Simulation summary

crystal & space group & case & method & remark & result & measured \\
\hline
trigonal UBi$_2$O$_6$ & P$\bar{3}$m1, no. 164 & (0001) in-plane biaxial strain of +1.5% & PBEsol+SOC & - & energy relative to the unstrained structure 4.558 meV/atom; average in-plane stress (σ$_{xx}$ + σ$_{yy}$)/2 (tensile > 0) 3.479 GPa & - \\
monoclinic Ga$_4$GeSb$_2$Te & Cm, no. 8 & - & r²SCAN & - & E − E(I$\bar{4}$2m ordering) 30.94 meV/atom & - \\
rhombohedral CdBi$_2$S$_4$ & R$\bar{3}$m, no. 166 & uniaxial [1$\bar{1}$00] strain of -0.75% & HSE06+D3 & - & lattice constant a 3.957 Å; length of lattice vector c 37.65 Å; volumetric mass density 6.397 g/cc; average nearest-neighbour interatomic distance 2.700 Å; shortest S–neighbor distance in the first coordination shell 2.689 Å; largest S–ligand distance in the first coordination shell 2.968 Å & - \\
orthorhombic V$_2$CrRh$_5$ & Amm2, no. 38 & 100% unlike-species pairs, Amm2 ordering & r²SCAN & not the ground state & DOS near E$_F$ (about ±0.4 eV) 0.763 states/eV per atom; spin polarisation of the electronic states near the Fermi level -4.96 %; largest local spin magnetic moment μ$_{spin}$ 2.815 Bohr magnetons & - \\
monoclinic In$_2$Ga$_2$S$_5$Se & C2, no. 5 & - & r²SCAN & - & theoretical energy band gap 0.53 eV & - \\
rhombohedral LaBr$_3$ & R$\bar{3}$, no. 148 & - & HSE06+D3 & - & theoretical min. direct gap 5.462 eV; orientationally averaged effective hole mass (harmonic average) 1.587 m_0; G$_{VRH}$ 2.57 GPa; Young's modulus E in the Hill approximation 6.93 GPa; elastic tensor component C$_{11}$ 17.11 GPa; elastic tensor component C$_{12}$ 13.01 GPa & LaBr3 (P63/m): optical gap = 5.4 eV (10 K, synchrotron luminescence excitation spectra) \\
orthorhombic Mg$_3$NiO$_4$ & Cmmm, no. 65 & - & PBEsol+DMFT & - & largest paramagnetic-state d-shell local moment at long times 1.886 Bohr magnetons; maximum equal-time d-shell moment 1.914 Bohr magnetons & - \\
monoclinic C$_2$H$_2$N$_6$O$_4$ & P2$_1$/c, no. 14 & - & r2SCAN+rVV10 & doubtful & electron effective mass 8.11 m_0 & - \\
trigonal CaMn$_2$Bi$_2$ & P$\bar{3}$m1, no. 164 & - & r²SCAN & not the ground state & DOS near E$_F$ (about ±0.2 eV) 0.349 states/eV per atom; spin polarisation of the electronic states near the Fermi level -68.07 %; largest local spin magnetic moment μ$_{spin}$ 4.415 Bohr magnetons & ordered moment = 3.85 μB (for Mn, at 5 K, by neutron diffraction, on a powder) \\
AgFe4MnSe8 & F-43m & - & PET-OMat-S (machine-learned potential) & not the ground state & volume per atom 19.7 Å3/atom & - \\
Cd5S3Se2 & Cm & - & r²SCAN & - & lattice constant a 14.03 Å; b-axis lattice constant 4.233 Å; length of lattice vector c 10.37 Å; volumetric mass density 5.061 g/cc; average nearest-neighbour interatomic distance 2.569 Å; angle β between the conventional lattice vectors a and c 119.6 degrees & - \\
CuCo5 & C2/m & - & GGA-PBEsol & - & theoretical energy band gap 0.00 eV & - \\
rhombohedral Ge$_6$SnSSe$_6$ & R3m, no. 160 & - & SevenNet-0 (machine-learned potential) & - & volume per atom 25.3 Å3/atom & - \\
orthorhombic Nb$_3$Ru & Cmcm, no. 63 & - & r²SCAN & - & volume per atom 16.7 Å3/atom & - \\
cubic Ba$_2$RuCoO$_6$ & Fm$\bar{3}$m, no. 225 & - & r²SCAN & doubtful & optical reflectance for 589 nm light 20.05 %; index of refraction at 589 nm 2.137; optical constant k at λ = 589 nm 0.922; index of refraction at 193 nm 1.330; optical constant k at λ = 193 nm 0.592 & - \\
tetragonal Hg$_3$SeTe$_2$ & I$\bar{4}$m2, no. 119 & - & GGA-PBEsol & - & volume per atom 32.8 Å3/atom & - \\